Simulation summary

According to r2SCAN, NbCoIr (P63/mmc) (remark: With all its spins parallel, the crystal lies 16 meV per spin above this order in r2SCAN, which is far less than in the model. So its spins don't follow the model, and none of these values can be relied on) has a TN of 177 K and a θCW of 14 K.
At the r2SCAN level, Sc3Zr3MnBi2 (P-62m) shows a TN of 103 K, a molecular-field ordering temperature of 371 K, a θCW of 326 K and a spin-wave bandwidth of 176 meV.
Measurements on NaNiF3 (Cmcm) find a Néel temperature of 22 K. At the r2SCAN+U level, NaNiF3 (Cmcm) shows a TN of 15 K.
At the r2SCAN level, Ti2PdPt (Cmmm) shows a TN of 143 K, a molecular-field ordering temperature of 308 K, a θCW of 240 K and a maximum magnon velocity of 11 km s⁻¹.